{"formula": "quartz-type GeO2", "case": "(0001) biaxial strain, ε∥ = +3%, ε⊥ = 0", "xc": "GGA-PBEsol", "ε(0)": 6.2, "expt.": "unstrained GeO2 (P42/mnm): static permittivity = 14.5 (single crystal, in the basal plane, infrared reflectance)"}
{"formula": "monoclinic Cd3Zn3S2Te4", "sg": "Cm", "case": "ε_biax = +1.5% in the (001) plane", "xc": "PET-OMAD-S (machine-learned potential)", "energy relative to the unstrained structure [meV per atom]": 3.443, "average of the two in-plane principal stresses (tension taken as positive) [GPa]": 1.280}
{"formula": "orthorhombic CaAg2SiS4", "sg": "I222", "xc": "GGA-PBEsol", "electron effective mass m* [m_0]": 0.27}
{"formula": "sphalerite (ZnS)", "case": "under uniaxial strain of +1% in the [110] direction", "xc": "PET-MAD-S 1.6 (machine-learned potential)", "mean atomic volume [Å³ per atom]": 19.6, "expt.": "unstrained ZnS (F-43m): volume = 19.78 Å³/atom (diffraction)"}